Computed values

| crystal | space group | system | experiment | functional | remark | magnetization M [Bohr magnetons per atom] |
|---|---|---|---|---|---|---|
| Ag2TlFeS4 | I-4 | in the Ag2TlInS4 lattice | - | r²SCAN | - | 0.62 |
| ordered Hf0.5Ti0.5Au | C2/m | - | - | PBEsol | doubtful: it relaxed to a cell whose proportions differ from the given one's by over 8% | 0.26 |
| CuMoF6 | R-3 | - | - | AM05 | - | 0.12 |
| NiPtAuZn | P4/mmm | moments aligned ferromagnetically | - | AM05 | - | 0.07 |
| Na2FeRuS6 | R-3 | - | - | PBEsol | - | 0.23 |
| manganic fluoride (MnF3) | Pm-3m | moments aligned ferromagnetically | - | r²SCAN | - | 1.00 |
| iron(II) diphosphate (Fe2P2O7) | C2/m | ε_[010] = +0.5%, uniaxial | - | LDA | - | 0.73 |
| Mn4Co8SnPb3 | Pm-3m | ε_[001] = +0.8%, uniaxial | - | r²SCAN | - | 1.34 |
| Fe6PtPdNi2 | P4mm | -4.5% (001) biaxial strain | - | WC | - | 1.78 |
| VPt2S6 | R-3 | moments aligned ferromagnetically | - | LDA | - | 0.11 |
| Ta3MnFe2 | P4/mmm | - | - | LDA (VWN) | doubtful | 0.27 |
| lanthanum titanium trioxide (LaTiO3) | P3m1 | - | LaTiO3 (phase not stated): saturation moment per atom = 0.0014 μB (polycrystal, 4.2 K, weak ferromagnet, approximate value) | revTPSS | - | 0.20 |
| α-Fe2O3 | R-3c | at 2.5 GPa | Fe2O3 (α (hematite), R-3c) at ambient pressure: saturation moment per atom = 0.002 μB (in a saturating field, along perpendicular to [111], weak ferromagnetic moment of canted antiferromagnet) | r²SCAN | doubtful: the run may have ended in a false, metastable or unconverged electronic or spin state | 0.40 |
| Ti2CoVSi2 | R3m | - | - | LAK | - | 0.29 |
| NiVO4 | C2/m | ε_[010] = -1.5%, uniaxial | - | HSE06 | - | 0.17 |
| V2Pt3S4Se6 | P3m1 | - | - | rev-vdW-DF2 | - | 0.16 |
| Pt3Mn4 | R3 | pressure: 15 GPa | - | HSE12s | not the ground state | 2.60 |
| tetragonal ZnV2O4 | - | +2% (001) biaxial strain | - | PBEsol | - | 0.00 |
| Co3Zn2B2 | Cmmm | moments aligned ferromagnetically | - | PBEsol | - | 0.17 |
| V4Rh4As3P | Pm | on the lattice of Nb4Rh4As3P | - | r2SCAN+rVV10 | - | 0.57 |
| AuCuFe2O4 | P-6m2 | +2.4% (0001) biaxial strain | - | PBEsol | doubtful: it relaxed to a cell whose proportions differ from the given one's by over 8% | 0.25 |
| VPt3 | Pm-3m | - | saturation moment per atom = 0.025 μB (4.2 K, high-field magnetization to 150 kOe) | r2SCAN+SOC | doubtful | 0.34 |
| Ni7Cu2 | P-31m | pressure: 4 GPa | - | PBEsol | - | 0.39 |
| Ta2Mn3Al | Cmmm | +1.2% biaxial strain in the (001) plane | - | PBEsol | - | 0.30 |